compound; symmetry; observed; method; formation energy from the elements [eV atom⁻¹]
potassium tetrasilicate wadeite; -; K2Si4O9 (P-1): formation enthalpy = -4310 kJ/mol (298 K, thermochemical tables); r2SCAN+rVV10; -2.92
tetragonal Br5CsPb2; I4/mcm; -; r2SCAN+D3; -1.35
rutile SnO2; P42/mnm; formation enthalpy = -580.7 kJ/mol (tetragonal, 298 K); RPBE; -1.43
cubic pyrochlore silver antimonate; -; -; HSE; -1.02
Ga4S7Sn; Pc; -; OFR2; -0.70
LuN; Fm-3m; formation enthalpy = -72.2 kcal/mol (NaCl type); optB86b-vdW; -2.00
BaI4O12Pd; P1; -; BEEF-vdW; -0.69
zinc blende aluminium phosphide; F-43m; formation enthalpy = -167 kJ/mol (zinc blende, 298 K); SCAN; -0.75